DFT results

r2SCAN+rVV10 run on Ba2 F1 N1 [I4₁/amd, tetragonal] finished: formation energy = -1.98 eV per atom
r2SCAN+rVV10 run on LaBiO2Se [P4/mmm] finished: calculated band gap = 0.64 eV
r2SCAN with independent particles and HSE06's gap, at 589 nm run on AgMoO2(AsO4) [Pnma] finished: Δn at 589 nm (for hν < direct Eg) = 0.210, real part of the refractive index at 589 nm (provided the direct gap exceeds the photon energy) = 2.12
rev-vdW-DF2 run on BaPdBr6 [R-3] finished: calculated density = 5.20 g/cc
DFT-r2SCAN run on Nb2 Sn1 [Pnma, orthorhombic] finished: average volume per atom = 19.1 Å^3/atom
DFT-r2SCAN run on indium oxide hydroxide [Pmn2₁, orthorhombic] finished: average volume per atom = 10.0 Å^3/atom [expt.: volume 9.80 Å³/atom (diffraction)]
DFT-r2SCAN run on Zr2MoAu [P4/mmm] finished: formation energy = -0.37 eV per atom
r2SCAN+rVV10 run on Nd1 Sb1 Te1 [P4/nmm, tetragonal] finished: calculated density = 7.34 g/cc, energy relative to the most stable decomposition products = -109 meV/atom, electronic density of states at the Fermi level N(EF) = 0.18 per eV per atom
r2SCAN+rVV10 run on 2H-tungsten(IV) selenide finished: lowest optical phonon frequency at Γ = 22 cm⁻¹, ω_max(Γ) with LO–TO splitting = 310 cm⁻¹, mean wavenumber of the polar vibrational modes = 252 cm⁻¹
DFT-PBE run on As1 Ir1 Li2 [F-43m, cubic] finished: calculated density = 8.78 g/cc, energy relative to the most stable decomposition products = 136 meV/atom, cohesive energy Ec = 3.79 eV per atom, electronic density of states at the Fermi level N(EF) = 0.53 per eV per atom
DFT-r2SCAN run on P4 Rh4 Ru3 [P-6m2, hexagonal] finished: formation energy = -0.52 eV per atom
DFT-r2SCAN run on bismuth oxyselenide [P-3, trigonal] finished: magnetic moment = 0.00 μB/atom
PBEsol, from the Fermi surface run on Co1 P1 Sc1 [Pnma, orthorhombic] finished: ⟨ħω_p⟩ = 2.44 eV
DFT-r2SCAN run on Ca1 Ga1 Mg2 N3 [P6₃mc, hexagonal] finished: magnetic moment = 0.00 μB/atom
r2SCAN, of the electrons alone, at long wavelengths run on Na3LiBe2F8 [P21/c] finished: index of refraction = 1.360, birefringence Δn = 0.001
crystal optics for second-harmonic generation (r2SCAN+rVV10's bands, shifted to HSE06's gap) run on Ga2 Mg1 Se2 Te2 [P1, triclinic], wavelength: 2090 finished: double refraction for 2090 nm light = 0.117, shortest phase-matched second-harmonic wavelength = 701 nm
DFT-r2SCAN run on Co1 Mn1 Pd1 Ti1 [F-43m, cubic] finished: magnetic moment = 1.46 μB/atom
a learned potential, Reuss's bound at 300 K, on a structure that the potential relaxed and DFT didn't run on H1 P1 Ru1 Sr1 [P4/nmm, tetragonal] finished: MLFF Reuss bound on the bulk modulus at room temperature = 69.3 GPa
DFT-r2SCAN run on Cu1 S4 Zn1 [P2₁/c, monoclinic] finished: average volume per atom = 16.8 Å^3/atom
r2SCAN+rVV10 run on caesium germanium bromide [Pmc2₁, orthorhombic] finished: magnetic moment = 0.00 μB/atom
an independent-particle absorption spectrum (r2SCAN, shifted to HSE06's gap) run on Na2 Rb6 S9 Sb2 [P-3m1, trigonal] finished: high-frequency dielectric constant ε∞ in the independent-particle approximation = 3.22, long-wavelength birefringence in the independent-particle approximation = 0.040, static refractive index in the independent-particle approximation = 1.80, calculated absorption onset relative to the band gap = 1.27 eV
DFT-r2SCAN run on Ge1 O6 Sr2 Zr1 [I4/m, tetragonal] finished: static k value = 24.8
DFT-r2SCAN run on beta-magnesium silver antimonide finished: calculated density = 6.33 g/cc, energy relative to the most stable decomposition products = 46 meV/atom, cohesive energy Ec = 2.62 eV per atom, electronic density of states at the Fermi level N(EF) = 0.10 per eV per atom
DFT-r2SCAN run on ilmenite zinc tin trioxide finished: pressure coefficient of the highest zone-center phonon frequency = 4.87 cm⁻¹ per GPa, Gruneisen parameter of the highest-frequency Gamma-point phonon = 1.28, pressure coefficient of the highest-frequency Raman-active mode = 4.87 cm⁻¹ per GPa, min. mode Gruneisen parameter at Γ (wavenumbers over 50 cm⁻¹) = 0.45, bulk modulus B under hydrostatic conditions = 166 GPa, highest Γ-point phonon frequency without LO–TO splitting = 633 cm⁻¹
a learned potential, Reuss's bound at 300 K, on a structure that the potential relaxed and DFT didn't run on foordite (tin niobate) finished: MLFF Reuss bound on the bulk modulus at room temperature = 106.9 GPa
DFT-r2SCAN run on SrZn2Ge2O7 [C2/c] finished: formation energy = -2.06 eV per atom
DFT-PBE run on Hg4 K1 [I4/mmm, tetragonal] finished: formation energy = -0.20 eV per atom [expt.: Hg4 K1 (phase not stated): formation enthalpy -21.5 kcal/mol (298 K)]
r2SCAN+rVV10 run on Au3 Bi2 K3 [R-3m, rhombohedral] finished: average volume per atom = 30.0 Å^3/atom
DFT-r2SCAN run on Cs1 Lu1 O2 [P6₃/mmc, hexagonal] finished: calculated density = 7.99 g/cc, energy relative to the most stable decomposition products = 5 meV/atom, cohesive energy Ec = 5.54 eV per atom [expt.: Cs1 Lu1 O2 (phase not stated): density 7.8 g/cm³]
DFT-HSE06 run on Au1 O2 Sc1 [R-3m, rhombohedral] (remark: without LO-TO splitting) finished: highest-frequency Γ mode without LO–TO splitting = 678 cm⁻¹
DFT-r2SCAN run on zinc carbodiimide [R-3m, rhombohedral] finished: formation energy = -0.10 eV per atom
DFT-r2SCAN run on half-Heusler ZrRuSb finished: ρ(300 K) for 8 nm × 8 nm wire from r2SCAN = 74.6 μΩ-cm